Computed values

PET-MAD-S 1.6 (machine-learned potential) gives Hf3SiN [No. 63] an enthalpy of formation of -1.25 eV atom⁻¹.

LDA predicts that Cr2B [No. 140] (remark: doubtful: it includes the strain energy of another functional's geometry) has an enthalpy of formation of -0.40 eV atom⁻¹.

r²SCAN gives Sn2SeTe [I41/amd] an enthalpy of formation of -0.31 eV atom⁻¹.

rVV10 predicts that a 2D sheet of W2N3 [No. 194] (layer number N = 1) has an enthalpy of formation of -0.08 eV atom⁻¹.

TM predicts that ZrNbMo [No. 74] has an enthalpy of formation of -0.07 eV atom⁻¹.

r²SCAN predicts that Bi4Y3InO12 [No. 1] has an enthalpy of formation of -2.33 eV atom⁻¹.

r²SCAN predicts that ε-Ag3Sn [Pmmn] has an enthalpy of formation of 0.02 eV atom⁻¹. In experiments on it, the formation enthalpy is -18.76 kJ/mol (298.15 K, solid-state EMF at 327-427 K).

WC gives VWMoGe6 [No. 42] (remark: doubtful: it includes the strain energy of another functional's geometry) an enthalpy of formation of -0.16 eV atom⁻¹.

LDA gives ordered CoSn0.5Ge0.5 [No. 14] (remark: doubtful: it includes the strain energy of another functional's geometry) an enthalpy of formation of -0.24 eV atom⁻¹.

MACE-MPA-0 (machine-learned potential) predicts that Nb3WRh4Ni8 [No. 139] has an enthalpy of formation of -0.29 eV atom⁻¹.

r2SCAN+rVV10 gives a 2D sheet of SnBiSe [No. 156] (layer number N = 1) an enthalpy of formation of -0.14 eV atom⁻¹.

r²SCAN predicts that Ba2ZrTaO6 [No. 225] has an enthalpy of formation of -3.38 eV atom⁻¹.

r²SCAN gives a 2D sheet of Li2H6PtO6 [No. 147] (layer number N = 1) (remark: doubtful: it includes the strain energy of another functional's geometry) an enthalpy of formation of -1.20 eV atom⁻¹.

HSE gives YPd3Ga4 [No. 123] an enthalpy of formation of -0.74 eV atom⁻¹.

PET-MAD-S 1.6 (machine-learned potential) gives Ca6Cu2Au [P-31m] an enthalpy of formation of -0.14 eV atom⁻¹.

MACE-MPA-0 (machine-learned potential) predicts that CaPt2AlGe [P4/nmm] has an enthalpy of formation of -0.93 eV atom⁻¹.

SCAN gives ordered Hf0.5Zr0.5O [No. 150] (remark: doubtful: it includes the strain energy of another functional's geometry) an enthalpy of formation of -2.93 eV atom⁻¹.

r²SCAN predicts that Y3Co [Pnma] has an enthalpy of formation of -0.06 eV atom⁻¹.

GGA-PBEsol gives VP4 [No. 12] an enthalpy of formation of -0.42 eV atom⁻¹.

TPSS predicts that Cs2InBr5 [No. 107] (remark: doubtful: it includes the strain energy of another functional's geometry) has an enthalpy of formation of -1.47 eV atom⁻¹.

GGA-PBEsol gives Cu2Ga2Te3S [No. 5] an enthalpy of formation of -0.31 eV atom⁻¹.

PET-OMAD-S (machine-learned potential) gives Sr3Zn6Ga3PbGe2 [No. 42] an enthalpy of formation of -0.37 eV atom⁻¹.

LDA predicts that YAgSi [No. 62] (remark: doubtful: it includes the strain energy of another functional's geometry) has an enthalpy of formation of -0.66 eV atom⁻¹.

r²SCAN predicts that TlGeVCl6 [P312] has an enthalpy of formation of -1.27 eV atom⁻¹.

PET-OMat-S (machine-learned potential) predicts that TaNb2MoAs8 [No. 6] has an enthalpy of formation of -0.40 eV atom⁻¹.

SOGGA gives Ti2TaNi [P4/mmm] (remark: doubtful: it relaxed to a cell whose proportions differ from the given one's by over 8%) an enthalpy of formation of -0.18 eV atom⁻¹.

r²SCAN gives Cs2GeI4 [No. 139] an enthalpy of formation of -1.31 eV atom⁻¹.

SevenNet-0 (machine-learned potential) gives Gd2O3 [No. 12] an enthalpy of formation of -3.47 eV atom⁻¹. Experimentally, Gd2O3 (Ia-3) has a formation enthalpy of -1826.9 kJ/mol (298.15 K).

MS2 gives CaAg2S2 [No. 164] (remark: doubtful: it includes the strain energy of another functional's geometry) an enthalpy of formation of -0.88 eV atom⁻¹.

HSE predicts that V2W6CN7 [No. 156] has an enthalpy of formation of -0.42 eV atom⁻¹.

GGA-PBEsol predicts that Ga2AlSb3 [No. 186] has an enthalpy of formation of -0.11 eV atom⁻¹.

LDA predicts that CuHg2AlSe4 [No. 31] (remark: doubtful: it includes the strain energy of another functional's geometry) has an enthalpy of formation of -0.38 eV atom⁻¹.